Crystal  Symmetry  System  Theory  Remark  Volume [Å3/atom]  measured
Ba2SrLu4O9  R32, No. 155  external pressure of 15 GPa  PBEsol  -  14.2  -
ScAgZn2  Fm-3m  -  r2SCAN  -  16.5  -
Mg2MoS5  Cmcm, No. 63  external pressure of 15 GPa  PBEsol  -  15.7  -
SrIn2SnO6  R-3, No. 148  biaxial ε∥ = +0.5%, (0001) plane  r2SCAN  -  15.8  -
Sc5AgS8  F-43m  +0.5% biaxial strain in the (111) plane  r2SCAN  -  22.2  -
B2PAs  I-42d, No. 122  -  HSE06  -  12.5  -
Ti5Ge3Se  P63/mcm, No. 193  -  MACE-MPA-0 (machine-learned potential)  -  16.2  -
Hf2NbSnS8  P2/m  -  rVV10  -  22.4  -
Ti2SiMoC4  P3m1, No. 156  biaxial ε∥ = -3%, (0001) plane  r2SCAN  -  11.9  -
Ti  P6/mmm  -0.5% uniaxial strain along [0001]  MEAM (force field)  -  17.4  unstrained Ti (P63/mmc): volume 17.66 Å³/atom (diffraction)
Cu2ZnPbSe4  I-42m, No. 121  -  r2SCAN  -  23.9  -
ReWCr10  P-1, No. 2  -  HSEsol  -  11.6  -
CdOsBr6  R-3  -  PBEsol  -  25.8  -
Pb3MoO6  C2/m  -2% biaxial strain in the (001) plane  PBEsol  -  14.9  -
Ru2CoAl3  Cmmm, No. 65  -  PBEsol  -  12.7  -
SiC  P-4m2  -1% biaxial strain in the (001) plane  PBEsol  -  10.3  unstrained SiC (R3m): volume 10.33 Å³/atom (diffraction)
Sc4CoCu2Ga  R-3m, No. 166  biaxial ε∥ = -1.2%, (10-10) plane  r2SCAN  -  16.6  -
Sr4Hf3O10  I4/mmm  at 10 GPa  PBEsol  -  13.5  -
PdPt2  C2/m, No. 12  -  MACE-MPA-0 (machine-learned potential)  -  15.5  -
La2PdAuAg4  P1, No. 1  P1 configuration, 33% heteroatomic pairs  r2SCAN  -  21.6  -
Au2SnSb  Fd-3m, No. 227  -  PET-OMAD-S (machine-learned potential)  -  22.6  -
pentaniobium trisilicide  I4/mcm, No. 140  biaxial ε∥ = -3.6%, (110) plane  MACE-MPA-0 (machine-learned potential)  -  15.4  unstrained Nb5Si3 (I4/mcm): volume 15.91 Å³/atom (diffraction)
CrTiSiC3  P3m1, No. 156  -  PBEsol  -  11.3  -
B3N2P  Fmm2, No. 42  external pressure of 2 GPa  GFN1-xTB (tight binding)  -  10.7  -
CaIrGaSn  Cmc21, No. 36  external pressure of 2 GPa  HISS  -  20.0  -
δ-gallium selenide  P63mc, No. 186  -  rev-vdW-DF2  -  25.0  volume 24.41 Å³/atom (diffraction)
Ti2Co4AlCu  P4/mmm  at 10 GPa  PBEsol  -  11.1  -
Ba2Nb5O9  P4/mmm, No. 123  biaxial ε∥ = +0.75%, (100) plane  SevenNet-l3i5 (machine-learned potential)  -  14.0  unstrained Ba2Nb5O9 (P4/mmm): volume 13.29 Å³/atom (diffraction)
tialite (aluminum titanate)  -  -  rigid-ion Morse (force field)  doubtful: it relaxed to a cell whose proportions differ from the given one's by over 8%  10.2  -
arsenic trioxide  R3m, No. 160  -  PET-OMat-S+D3(BJ) (machine-learned potential)  -  18.0  As2O3 (P21/c): volume 15.41 Å³/atom (diffraction)
Sn4S4SeTe3  P3m1, No. 156  biaxial ε∥ = +2%, (0001) plane  rev-vdW-DF2  -  27.2  -
Ca2Pd2Al  Fdd2, No. 43  -  PBEsol  -  21.4  -